DFT results

When beta-quartz O2Si (+2.4% biaxial strain in the (10-10) plane) is calculated with optB88-vdW, the computed band gap E_g is 5.47 eV. Experimentally, unstrained O2Si (quartz, P3121) has a band gap of 9.0 eV (approximate). We ran r²SCAN+rVV10 on B3N2Sb [P-6m2] and found that its mean atomic volume is 14.3 Å^3/atom. We ran PBEsol on Si11Sn [C222, no. 21] (+0.75% biaxial strain in the (001) plane) and found that its mean atomic volume is 16.2 Å^3/atom. We ran revTPSS on GeO4Si [C2/m, no. 12] (remark: doubtful: it includes the strain energy of another functional's geometry) and found that its total energy with respect to the Pmn21-ordered phase is -0.674 meV/atom. When NbO6Sr2Ti [I4/m, no. 87] is calculated with PBE, the enthalpy of formation is -3.01 eV per atom. When a two-dimensional (2D) nanosheet of C is calculated with TPSS, the workfunction is 4.14 eV. We ran r2SCAN on fcc Al and found that its bulk modulus is 95 GPa. In experiments on it, the bulk modulus is 70 GPa. When AgLaO6PbTe [F-43m, no. 216] is calculated with r2SCAN (remark: doubtful), the m_h* (harmonic average over directions) is 0.736 m_e. We ran PET-OMat-S (machine-learned potential) on AgKMnS2 [I-4m2, no. 119] (remark: not the ground state) and found that its Voigt–Reuss–Hill shear modulus is 7.70 GPa, its isotropic Young's modulus in the Voigt–Reuss–Hill (VRH) scheme is 21.14 GPa, its c11 is 60.42 GPa, its c12 is 20.92 GPa, its c13 is 14.89 GPa and its c33 is 37.63 GPa. We ran HSE06@PBE on MgO2Zn [P-4m2, no. 115] (-1% biaxial strain in the (001) plane) and found that its computed band gap E_g is 3.60 eV. Experiment gives MgO2Zn (alloy, P63mc) a band gap of 4.5 eV (film). When O4PtRb3V [Cmcm, no. 63] is calculated with PBE+U, the mean atomic volume is 20.3 Å^3/atom. We ran PBEsol on GeN8Si5 [Pm, no. 6] and found that its unit-cell edge length a is 7.700 Å, its cell length b is 2.948 Å, its unit-cell parameter c is 7.729 Å, its density is 3.545 g/cm^3, its average nearest-neighbor distance is 1.747 Å and its interaxial angle β in the conventional cell is 119.8 degrees.